Computed values

ordered Si0.5Ge0.5 in C2/c, No. 15, at 0.5 GPa
functional: PBE
remark: doubtful
electron band mass: 0.27 m_e

NaOH in Pbcm, No. 57
functional: MACE-MPA-0 (machine-learned potential)
mean atomic volume: 10.4 Å³/atom
experiment: NaOH (P21/m): volume = 10.98 Å³/atom (diffraction)

Ti3AlO6 in R3
functional: rSCAN
remark: doubtful: it includes the strain energy of another functional's geometry
ΔHf: -3.19 eV atom⁻¹

PdAu3Ag in P3m1, No. 156
functional: PET-OMat-S (machine-learned potential)
remark: without LO-TO splitting
highest Γ-point phonon frequency: 169 cm-1